| formula | symmetry | case | theory | result | experiment |
|---|---|---|---|---|---|
| C9 Lu5 Mn6 | I-43m | - | r2SCAN | net magnetization 0.00 Bohr magnetons per atom | - |
| Al2 Ca1 O6 Th1 | P21/m | - | HSE06 | V/N 10.5 Å^3/atom | - |
| Ni2P2O7 | P-31m | - | r2SCAN | largest atomic magnetic moment 1.68 μB; μ0M 0.00 T; FM stabilisation energy against the most favourable competing order -12 meV per magnetic atom | - |
| Ge1 P1 | I4mm | - | r²SCAN+rVV10 | V/N 17.8 Å^3/atom | Ge1 P1 (C2/m): volume 20.75 Å³/atom (90 K, diffraction) |
| RbAg2SbTe3 | Cm | - | r²SCAN+rVV10 | shear modulus G 13.9 GPa; Young's modulus 36.4 GPa | - |
| Mg1 S2 Zn1 | I-42d | - | r2SCAN | calculated electronic band gap 3.40 eV | - |
| Ba1 K1 Mg3 P3 | P4/nmm | - | LAK | net magnetization 0.00 Bohr magnetons per atom | - |
| SrGe3O6 | P-31c | - | r2SCAN | calculated density 5.19 g/cm^3; formation energy with respect to competing phases 155 meV atom⁻¹; cohesive energy 4.98 eV/atom | - |
| Mn2 O5 P1 | C2/c | - | r²SCAN+U | calculated electronic band gap 0.44 eV | - |
| Br2 Cr1 | C2/m | - | r2SCAN | net magnetization 0.00 Bohr magnetons per atom | - |
| Cu1 K1 Mn3 P3 | P4/nmm | - | r2SCAN | net magnetization 0.00 Bohr magnetons per atom | - |
| Sc1 Si2 Ti1 | Pbcm | - | r2SCAN | V/N 16.4 Å^3/atom | - |
| Ge2 Ni5 Si1 Y1 | Cmcm | - | r2SCAN | net magnetization 0.00 Bohr magnetons per atom | - |
| CaTaO2N | Cc | - | HSE06 | enthalpy of formation -2.48 eV/atom | - |
| Mn2O3 | C2/c | - | r²SCAN+rVV10 | enthalpy of formation -2.10 eV/atom | Mn2O3 (cubic, Ia-3): formation enthalpy -958 kJ/mol (298 K) |
| VFe2Ru | F-43m | transition: Curie | PBE linear response | linear-response Curie–Weiss temperature ΘCW 1190 K; spin-wave bandwidth (linear response) 685 meV; spin-wave stiffness D from linear response 279 meV Å² | - |